| formula | symmetry | case | functional | result | experiment |
|---|---|---|---|---|---|
| KTaO3 | Pm-3m | started as P4mm | HSE | calculated band gap 3.52 eV | band gap 3.5 eV (perovskite, approximate) |
| ilmenite-type lithium metaarsenate | R-3, no. 148 | - | PET-OMat-S (machine-learned potential) | volume 10.0 Å³/atom | volume 9.48 Å³/atom (diffraction) |